DFT results

Compound & Symmetry & Case & Theory & Result & expt. \\
\hline
L21 Ni2HfAl & - & - & r²SCAN & Fermi velocity (RMS average) 4.25 10⁵ m/s; a-axis plasma energy ħω_p 4.79 eV; plasma frequency ω_p along b 4.79 eV; ω_p,c 4.79 eV & - \\
BaCaZr2O6 & Imm2 & - & r2SCAN+rVV10 & volume 13.9 Å³/atom & - \\
La3Rh4Ge4 & Immm & - & GGA-PBEsol & pressure coefficient of the highest zone-center phonon frequency 4.21 cm⁻¹ per GPa; mode Grüneisen parameter of the highest-frequency zone-center phonon 1.96; pressure derivative of the highest Raman-active phonon frequency 4.21 cm⁻¹ per GPa; lowest Grüneisen coefficient of Brillouin-zone-centre vibrations with frequencies exceeding 50 cm⁻¹ 1.09; hydrostatic bulk modulus 121 GPa; ω_max(Γ) without LO-TO splitting 259 cm-1 & - \\
tetragonal CaTi2Rh3 & P4/mmm, #123 & - & anisotropic Eliashberg theory in r2SCAN & anisotropic Eliashberg Tc with the r2SCAN functional (incl. SOC correction, if any) 0.0 K & - \\
Ca3YTi4O12 & Pm & - & r2SCAN+rVV10 & a-axis plasma energy ħω_p 1.93 eV; plasma frequency ω_p along b 2.08 eV; ω_p,c 2.10 eV; maximum directional plasma frequency ω_p,max 2.10 eV & - \\
rhombohedral Cd4TeS3 & R3m, #160 & - & HSE & calculated band-gap energy 0.67 eV & - \\
orthorhombic ScPtZn & Cmcm, #63 & - & the Boltzmann equation for a metal (on r2SCAN's electron-phonon coupling, with PBEsol's spin-orbit correction) & conduction-electron mean free path at 300 K calculated with r2SCAN plus any correction for spin-orbit interaction 9.3 nm; resistivity due to phonon scattering at 300 K, calculated with the r2SCAN functional and any correction for spin-orbit interaction 17.63 micro-ohm cm; ρ(300 K) for 8 nm × 8 nm wire (r2SCAN, SOC-corrected where applicable) 23.1 micro-ohm cm; Drude relaxation time at 300 K 13.7 fs; resistivity anisotropy ρ_max/ρ_min (r2SCAN, with any spin-orbit correction) 2.61; phonon-limited resistivity at 300 K along the most conductive direction (r2SCAN, with any spin-orbit correction) 11.43 micro-ohm cm & - \\
hexagonal Zr6CoAs2 & P-62m, #189 & - & anisotropic Eliashberg theory in r2SCAN & anisotropic Eliashberg Tc with the r2SCAN functional (incl. SOC correction, if any) 1.6 K & - \\
tetragonal Rb3Ta(O2)4 & I-42m, #121 & - & r²SCAN & calculated E_g (direct) 4.10 eV & - \\
monoclinic GdNiO2 & C2/m, #12 & - & r2SCAN+U & volume 16.1 Å³/atom & - \\
rhombohedral Bi3SbTe6 & R3m, #160 & - & HSE & calculated band-gap energy 0.99 eV & - \\
D03 Fe3Co & - & - & r2SCAN, quasi-harmonic to first order & average linear CTE at 300 K (r2SCAN) 10.31 ×10⁻⁶ K⁻¹; average linear thermal expansion coefficient from 300 to 1000 K calculated with r2SCAN 11.4 ×10⁻⁶ K⁻¹; mode-averaged Grüneisen parameter at 300 K calculated with the r²SCAN functional 1.80; α_V B_T (300 K, r²SCAN) 5.90 MPa/K & - \\
dolomite CaMg(CO3)2 & R-3, #148 & - & r²SCAN & volume 10.6 Å³/atom & volume = 10.69 Å³/atom (diffraction) \\
A-site-ordered spinel CuInCr4S8 & - & - & r²SCAN & volume 18.2 Å³/atom & - \\
tetragonal AgMg2AlSe4 & I-42m, #121 & - & strained cells' stresses (r2SCAN) & longitudinal elastic constant c_l (input to AMSET) 77 GPa & - \\
rhombohedral Mg3WO6 & R-3, #148 & temperature: 300 & Boltzmann equation in PET-MAD, on a structure that the potential relaxed and DFT didn't & average lattice thermal conductivity at 300 K from the Boltzmann transport equation with a machine-learned potential 3.39 W m⁻¹ K⁻¹; lattice thermal conductivity (LTC) along the highest-LTC direction, MLFF-based BTE, 300 K 3.47 W m⁻¹ K⁻¹; Boltzmann-transport lattice thermal conductivity κ_l along the poorest-conducting direction at 300 K from a machine-learned force field 3.36 W m⁻¹ K⁻¹; max/min LTC anisotropy at 300 K (MLIP-BTE) 1.03; direction-averaged LTC in the isotopically pure limit at 300 K (MLP-based phonon BTE) 3.41 W m⁻¹ K⁻¹; phonon ⟨Γ/ω⟩ at 300 K (MLIP, BTE) 3.66 % & - \\
tetragonal Ca2PbSiN4 & I-42m, #121 & - & r²SCAN & theoretical density 5.12 g/cm³; E_hull (compound itself excluded from the hull) 381 meV/atom; atomisation energy per atom 4.44 eV/atom & - \\
monoclinic Nb6C5 & - & - & r²SCAN & rigidity modulus 168 GPa; elastic modulus (E) 412 GPa & - \\
ilmenite-type MgGeO3 & R-3, #148 & temperature: 300 & Boltzmann equation in r2SCAN & orientationally averaged κ_lat at 300 K from r2SCAN 16.96 W m⁻¹ K⁻¹; lattice thermal conductivity along the least conductive direction at 300 K (BTE, r2SCAN) 14.66 W m⁻¹ K⁻¹; κ_L,max/κ_L,min at 300 K (r2SCAN, BTE) 1.24; r2SCAN Boltzmann-equation mean phonon linewidth relative to frequency at 300 K 1.16 %; Wigner coherence term as a fraction of the total lattice thermal conductivity at 300 K (r2SCAN, Boltzmann transport) 2.15 % & - \\
monoclinic HfZrO4 & P2_1/c, #14 & - & HSE & calculated E_g (direct) 5.37 eV & - \\
Ti4NiBi2 & I4/mcm & - & r2SCAN+rVV10 & E_f -0.35 eV/atom & - \\
trigonal PbSi3O8 & P3_221, #154 & - & r²SCAN & electron density-of-states effective mass 1.01 m0; m*_DOS,h 9.89 m0; minimum CB to CB+1 separation ΔE_min around the CBM 0.41 eV; smallest principal value of the conduction-band effective mass tensor 0.87 m0; electron effective mass in the heaviest direction 1.23 m0; energy separation between the CBM and the opposite-spin conduction band edge 0.00 eV & - \\
trigonal Pt2ZnGa2 & P-3m1, #164 & - & r2SCAN+rVV10 & volume 16.0 Å³/atom & - \\
perovskite MnVO3 & Pnma, #62 & - & r2SCAN+U & calculated E_g (direct) 0.42 eV & - \\